Simulation summary

| Crystal | Space group | Method | Volume [Å^3/atom] | expt. |
|---|---|---|---|---|
| MnAu8Al2 | P-1 | r2SCAN meta-GGA | 17.3 | - |
| Co3Se4O10Cl2 | C2/m | r2SCAN+U | 15.0 | - |
| Cs3Tb2TmS6 | C2/m | r2SCAN+rVV10 | 28.4 | - |
| C4H4O5N | P-1 | r2SCAN+rVV10 | 9.1 | volume 9.84 Å³/atom (293 K, diffraction) |
| TlSb(AsO4)2 | P-3 | r2SCAN meta-GGA | 15.7 | - |
| Ni9Sn2S2 | I-4m2 | r2SCAN meta-GGA | 12.9 | - |
| C17H10N4O5 | C2/c | r2SCAN+rVV10 | 9.0 | - |
| CoPdPt14 | Amm2 | r2SCAN meta-GGA | 15.1 | - |
| Pa3N4Se | P4/mmm | r2SCAN meta-GGA | 16.4 | - |
| LiBeGaCl4 | P21/m | r2SCAN+rVV10 | 21.4 | - |
| Na2TlPuI6 | R3 | r2SCAN+U | 42.6 | - |
| NaFe2Br8 | P-1 | r2SCAN+U+rVV10 | 31.8 | - |
| LaMn4Am3O12 | Pm | r2SCAN+U | 12.1 | - |
| Sc2PtZn3 | Fmmm | r2SCAN meta-GGA | 16.9 | - |
| Ni2Ru4Pt3 | C2/m | r2SCAN meta-GGA | 13.5 | - |
| ScHf5P6 | C2/m | r2SCAN meta-GGA | 17.9 | - |